Simulation summary

PBE+D3(BJ) run on monoclinic W₂Mo₂S₂Te₅Se in Pm finished: hole effective mass (harmonic mean over directions) = 1.503 mₑ, mixing enthalpy with respect to Pmn21 WMoSSe₃ and Pmn21 WMoSTe₃ = -6.454 meV per atom
rev-vdW-DF2 run on TaMoN2 in P-3m1, (10-10) surface, 10.0 Å film (remark: doubtful: it includes the strain energy of another functional's geometry) finished: surface energy per unit area = 2.43 J/m2
HSE06@PBE run on monoclinic LiGaCl₄ in C2/m, sheet, layer count 1 finished: conduction band minimum below the vacuum level = 4.12 eV
LDA run on (112̄0) rhombohedral Mg₂SSe surface in R3m, slab thickness = 10.1 Å finished: theoretical electronic band gap = 2.83 eV
PET-OMAD-S (machine-learned potential) run on (101̄0) hexagonal Sc₂Al surface in P6₃/mmc, slab thickness = 8.4 Å finished: surface energy per unit area = 1.52 J/m2
r2SCAN run on CuAu-ordered CuInSe₂ finished: lattice parameter a = 4.127 angstrom, c = 5.778 angstrom
r2SCAN+D3(BJ) run on monoclinic AsP in C2 (remark: doubtful: it includes the strain energy of another functional's geometry) finished: formation energy from the elements = 0.05 eV per atom
PBE run on (110) half-Heusler ZrCoBi surface, slab thickness = 8.8 Å finished: conduction band minimum below the vacuum level = 3.77 eV
PBEsol run on (100) monoclinic HfZrSi₂ surface in P2₁/c, slab thickness = 12.2 Å finished: theoretical electronic band gap = 0.00 eV
AM05 run on (112̄0) hexagonal ZrNbN₂ surface in P6̄m2, slab thickness = 6.1 Å (remark: doubtful: it includes the strain energy of another functional's geometry) finished: surface energy per unit area = 2.71 J/m2
PBE+D3 run on HgGeBrCl5, sheet (remark: doubtful: it includes the strain energy of another functional's geometry) finished: formation energy from the elements = -0.68 eV per atom
LDA run on triclinic SbAsP₂ in P1 finished: theoretical electronic band gap = 0.00 eV
PW91 run on (010) monoclinic Te₂GeO₆ surface in P2₁/c, slab thickness = 13.8 Å finished: VBM depth below vacuum = 6.82 eV
PBEsol run on MgSnN2 in P-6m2, neutral Li interstitial, 32-atom cell finished: maximum change in position of a host atom = 0.145 angstrom
PBEsol run on hexagonal NiAl₃ in P6̄m2, Cu-for-Ni substitution (CuNi), Cu doping level: 11.1% finished: lattice parameter a = 2.815 angstrom, c = 8.316 angstrom, mean dopant-site bond length (CN = 6) = 2.500 angstrom, volumetric strain based on volume per atom = 0.491 %
LAK run on tetragonal HfZrO₄ in I4₁/a (remark: doubtful: it includes the strain energy of another functional's geometry) finished: formation energy from the elements = -3.83 eV per atom
PBE run on (100) β-NaFeO2-type ZnGeN₂ surface, slab thickness = 5.5 Å finished: surface energy per unit area = 1.39 J/m2
PBEsol run on (010) orthorhombic Nb₃V₂N₅ surface in Amm2, slab thickness = 21.4 Å finished: D(E) averaged from about 0.2 eV below to about 0.2 eV above EF = 0.305 states/eV per atom
r2SCAN run on CdAs, (010) film, ≈8-Å-thick layer finished: VBM depth below vacuum = 4.74 eV
PW91 run on trigonal TaPtS₃Se in P3m1, N-for-S substitution (NS) (site 2 of 3), 1-in-12 replacement finished: D(E) averaged from about 0.4 eV below to about 0.4 eV above EF = 0.361 states/eV per atom
LDA run on tetragonal HgBa₂CuO₄ in P4/mmm, Sb-for-Hg substitution (SbHg), 1-in-4 replacement finished: lattice parameter a = 3.805 angstrom, c = 9.306 angstrom, mean dopant-site bond length (CN = 2) = 1.931 angstrom, volumetric strain based on volume per atom = -1.035 %
r2SCAN run on trigonal Ga₂NP in P3m1 finished: theoretical electronic band gap = 0.00 eV
PET-OMat-S (machine-learned potential) run on YFeNiSi2 in I-4m2 (remark: without LO-TO splitting) finished: highest phonon wavenumber at q = 0 (without LO–TO splitting) = 407 cm^-1
SevenNet-l3i5 (machine-learned potential) run on monoclinic HfTi₇Si₈ in Pm, vanadium-for-Ti substitution (site 7 of 7), 1-in-14 replacement finished: substitution energy E_sub = 0.72 eV
PBEsol run on TaNbW3 in I4mm, (110) surface, 4.6 Å film finished: workfunction = 4.64 eV
LDA run on rhombohedral In₂Al₃As₅ in R3m, Te-for-As substitution (TeAs) (site 3 of 5), Te doping level: 6.67% finished: lattice parameter a = 4.142 angstrom, c = 50.33 angstrom, mean dopant-site bond length (CN = 4) = 2.716 angstrom, volumetric strain based on volume per atom = 2.124 %
HSE06@PBE run on tetragonal Al₂AsSb in P4̄m2, neutral Sb-on-As antisite (SbAs), cell size N_atoms = 32 finished: theoretical maximum gap around the Fermi energy = 1.785 eV, theoretical E_gap (HOMO-LUMO) = 1.785 eV
PBE run on ZrTiO4 in Pmc21 (remark: doubtful: it includes the strain energy of another functional's geometry) finished: formation energy from the elements = -3.16 eV per atom [expt.: ZrTiO4 (orthorhombic alpha-PbO2 type, disordered, Pbcn): formation enthalpy -2015 kJ/mol (powder, 298 K, oxide-melt solution calorimetry with tabulated oxide enthalpies)]
PBEsol run on monoclinic Ti₂SiGe in C2/m finished: lattice parameter a = 4.368 angstrom, b-axis length = 3.641 angstrom, c = 7.528 angstrom, ρ_calc = 5.469 g cm⁻³, average distance from each atom to its closest neighbor = 2.595 angstrom, interaxial angle β in the conventional cell = 94.84 °
PW91 run on rhombohedral MgZnGe₂O₆ in R3, N-for-O substitution (NO) (3-fold site), 1-in-24 replacement (remark: doubtful: it includes the strain energy of another functional's geometry) finished: substitution energy E_sub = 4.36 eV
r2SCAN+rVV10 run on TiNb2Al9 in C2/m, (100) surface, 6.8 Å film finished: D(E) averaged from about 0.2 eV below to about 0.2 eV above EF = 0.594 states/eV per atom
PET-OMat-S (machine-learned potential) run on orthorhombic ZrTi₃Ge₄Si₄ in C222 finished: shear modulus (VRH average) = 85.63 GPa, E_VRH = 207.1 GPa, highest Gamma-point phonon wavenumber of the calculated cell = 368.8 cm^-1, mixing enthalpy with respect to F222 TiGeSi and F222 ZrGeSi = 16.93 meV per atom, Hill-averaged Poisson ratio = 0.209, longitudinal sound velocity vl (polycrystalline) = 6.460 km/s